| compound | symmetry | case | observed | method | remark | result |
|---|---|---|---|---|---|---|
| Zr3Rh2NiGa3 | P-62m | - | - | HSE06 | - | density of states within about 0.2 eV of the Fermi level 0.308 states/eV per atom |
| ordered Hf$_{0.5}$Ti$_{0.5}$SnC$_2$ | P3m1, No. 156 | -1% biaxial strain in the (11-20) plane | - | PBEsol | doubtful | mean electronic relative permittivity 12.22; long-wavelength refractive index (mean over directions) 3.495 |
| CaMg2Bi2 | P-3m1 | -0.75% biaxial strain in the (0001) plane | - | r2SCAN | without LO-TO splitting | top optical phonon 242 cm⁻¹ |
| Zn2HfTiO6 | R3 | - | - | SevenNet-l3i5+D3(BJ) (machine-learned potential) | without LO-TO splitting | top optical phonon 748 cm⁻¹ |
| Ag7Sn | Fm-3m | - | - | HSE12s | without LO-TO splitting | top optical phonon 156 cm⁻¹ |
| MnFe$_3$B$_2$ | Fmm2, No. 42 | - | - | SevenNet-l3i5 (machine-learned potential) | - | lowest optical phonon at the zone centre (negative if imaginary) -120.8 cm⁻¹ |
| C49 TiSi$_2$ | - | +4.5% uniaxial strain along [001] | - | HSE06 | - | density of states within about 0.2 eV of the Fermi level 0.219 states/eV per atom; energy relative to the unstrained cell 25.05 meV/atom; uniaxial stress, positive in tension 12.50 GPa |
| Zn$_4$PbSeTe$_4$ | I4/mmm, No. 139 | - | - | r2SCAN | - | density of states within about 0.2 eV of the Fermi level 0.362 states/eV per atom |
| MoNbSi$_4$C$_6$ | Pmm2, No. 25 | - | - | WC | doubtful: it includes the strain energy of another functional's geometry | energy of formation 0.04 eV per atom |
| Mo$_3$NbHf | R3m, No. 160 | on the lattice of TaNbMo3 | - | PBEsol | - | density of states within about 0.2 eV of the Fermi level 0.668 states/eV per atom; Drude plasma energy (mean over directions) 6.312 eV; Drude plasma energy (in the basal plane) 6.558 eV; Drude plasma energy (along c) 5.789 eV; resistivity times mean free path, ρλ (mean over directions) 7.724 10⁻¹⁶ Ω m²; resistivity times mean free path, ρλ (in the basal plane) 6.925 10⁻¹⁶ Ω m² |
| ordered In$_{1.5}$Al$_{0.5}$S$_3$ | R3, No. 146 | - | - | LDA | - | volume 20.2 Å³ per atom |
| Na5H4Cl | Immm | - | - | HSE06 | - | lowest optical phonon at the zone centre (negative if imaginary) -26.76 cm⁻¹ |
| Ag3Ga | Pm-3m | - | - | PBEsol | - | lowest optical phonon at the zone centre (negative if imaginary) 92.16 cm⁻¹ |
| Mn$_2$TiO$_6$ | P$\bar{3}$1m, No. 162 | - | - | r2SCAN | not the ground state | mean electron mass 0.89 electron masses |
| AlYN$_2$ | P3m1, No. 156 | - | - | r2SCAN | - | mean electron mass 0.26 electron masses |
| zinc-blende CdS | F-43m | - | volume 24.81 Å³/atom (diffraction) | r2SCAN | - | volume 25.5 Å³ per atom |